formula & space group & case & theory & remark & result & observed \\
\hline
Zr2Fe2Ir4CoNi3Ga4 & Fmm2 & - & DFT-PBEsol & - & D(E) averaged from about 0.4 eV below to about 0.4 eV above E$_F$ 0.624 states/eV per atom; degree of spin polarisation around E$_F$ -39.54 %; largest atomic spin magnetic moment 2.504 Bohr magnetons & - \\
tetragonal AuV & P4/mmm & - & DFT-r2SCAN & - & C$_{33}$ 242.7 GPa; C$_{44}$ 106.9 GPa; Poisson's ratio from the Hill-averaged bulk and shear moduli 0.365; longitudinal wave velocity of the polycrystalline aggregate 4.459 km s⁻¹; transverse acoustic velocity v$_T$ in polycrystalline form 2.058 km s⁻¹; Debye temperature derived from elastic moduli 278.5 K & - \\
triclinic C$_{10}$H$_9$N$_3$ & P$\bar{1}$ & - & rVV10 & - & V/N 9.7 Å^3/atom & volume = 10.40 Å³/atom (200 K, diffraction) \\
ZnRhCo2C & P4/mmm & - & SevenNet-0 (machine-learned potential) & - & ΔE$_f$ -0.10 eV/atom & - \\
Pd5S & C2/m & - & DFT-PBEsol & without LO-TO splitting & maximum zone-center phonon frequency (no LO-TO splitting) 328 cm-1 & - \\
In2AsP & Imm2 & - & PET-OMAD-S (machine-learned potential) & - & ΔE$_f$ -0.03 eV/atom & - \\
tetragonal In$_2$GeS$_4$ & I$\bar{4}$m2 & 8 GPa & PET-OMat-S (machine-learned potential) & - & V/N 19.8 Å^3/atom & - \\
ClBr & P21/c & - & r2SCAN+D3(BJ) & - & V/N 31.9 Å^3/atom & - \\
LaRhPtSi2 & P4/nmm & - & BLYP & - & D(E) averaged from about 0.2 eV below to about 0.2 eV above E$_F$ 0.414 states/eV per atom & - \\
cubic perovskite NiSmO$_3$ & - & Pm-3m starting model & rVV10+U+SOC & - & computed energy band gap 0.00 eV & - \\
TiMo3S6Te2 & P3m1 & -0.8% biaxial strain in the (0001) plane & HSE06+D3(BJ) & - & D(E) averaged from about 0.4 eV below to about 0.4 eV above E$_F$ 0.134 states/eV per atom & - \\
hexagonal PbTlGeO$_3$F & P$\bar{6}$m2 & 5 GPa & DFT-HSE06 & - & computed energy band gap 3.00 eV & - \\
AgZnPO4 & I-4 & - & DFT-HSE06 & - & density 4.540 g/cm3; mean distance to the closest neighbouring atom 1.720 Å; unit-cell parameter a 4.894 Å; mean P-site bond distance (CN = 4) 1.536 Å & - \\
monoclinic NbLa$_4$As$_2$Te & P2/m & - & DFT-PBEsol & without LO-TO splitting & maximum zone-center phonon frequency (no LO-TO splitting) 179 cm-1 & - \\
orthorhombic CuZrMg$_2$ & Cmcm & - & DFT-HSE06 & doubtful: it includes the strain energy of another functional's geometry & relative energy vs. the I4/mmm polymorph 87.47 meV/atom & - \\
monoclinic Al$_7$GaP$_2$As$_6$ & Pm & biaxial ε$_∥$ = -2%, (100) plane & DFT-HSE06 & - & computed lowest direct bandgap 2.137 eV; energy difference ΔE with respect to the unstrained lattice 8.739 meV/atom; half-trace of the in-plane stress tensor (compression negative) -3.072 GPa & - \\